Computed values

Formula  Symmetry  experiment  Theory  Heat of formation [eV per atom]
As4 Cd2 Ge1 Sn1  I-4  -  r2SCAN+rVV10  -0.15
SrGe6N8  Imm2  -  r2SCAN  -0.33
O3 S1 Zn4  R3m  -  r2SCAN  -1.35
Mg2NbN3  C2/c  -  HSE06  -1.10
La1 Nb1 Si3  P6_3/mmc  -  r2SCAN  -0.68
Ga1 O4 Ta1  Pnc2  -  r2SCAN  -2.66
zircon-type TbPO4  -  formation enthalpy -1969 kJ/mol (powder, 298.15 K, oxide-melt solution calorimetry)  r2SCAN  -3.31
Ag4 Hg1  I4/m  -  r2SCAN  0.01
Nb1 O4 Zr1  C2/m  -  r2SCAN  -3.16
Mg1 O4 Zn3  Cm  -  r2SCAN+rVV10  -1.97
Ga1 O6 V2  Cm  -  r2SCAN+U  -2.25
Ge1 Sc1 Te4  Cmc2_1  -  r2SCAN+rVV10  -0.57
Ni19Ge12  C2  -  r2SCAN  -0.27
N4 Pb1 Si1 Zn2  Pmn2_1  -  HSE06  -0.16
Ag1 Cr1 S2 Se2 Sn1  Imm2  -  r2SCAN  -0.60
As1 Tl12  Im-3  -  r2SCAN  0.03